Computed values

## RbPO3 (Pbcm)
r²SCAN results
formation energy per atom: -2.41 eV atom⁻¹
experimental value: RbPO3 (P21/c): formation enthalpy -1237 kJ/mol (298.15 K, National Bureau of Standards evaluation of decomposition pressures)

## AlO(OH) (Pmn2_1)
GGA-PBE results
mass per unit volume: 3.42 g/cc
E_compound − E_competing phases: 35 meV/atom
cohesive energy: 5.23 eV atom⁻¹
experimental value: density 3.533 g/cm³ (δ)

## ThTaN3 (R-3c)
r²SCAN results
formation energy per atom: -1.68 eV atom⁻¹

## Co2BeB3 (P6/mmm)
r²SCAN results
mass per unit volume: 5.83 g/cc
E_compound − E_competing phases: 45 meV/atom
cohesive energy: 5.50 eV atom⁻¹
D(EF): 0.23 per eV per atom

## MnZr(BO3)2 (R-3)
GGA-PBE results
site magnetic moment (max.): 4.23 μ_B
saturation magnetization: 0.00 T
FM stabilisation energy against the most favourable competing order: -3 meV per magnetic atom

## HfV2H4 (I4_1/a)
GGA-PBE results
net spin moment: 0.00 μB/atom

## MoO3 (P-1)
r²SCAN+rVV10 results
cell volume per atom: 12.8 Å3/atom
experimental value: MoO3 (Pnma): volume 12.69 Å³/atom (diffraction)

## CsBaCl3 (Imma)
r²SCAN+rVV10 results
mass per unit volume: 3.18 g/cc
E_compound − E_competing phases: 83 meV/atom
cohesive energy: 4.06 eV atom⁻¹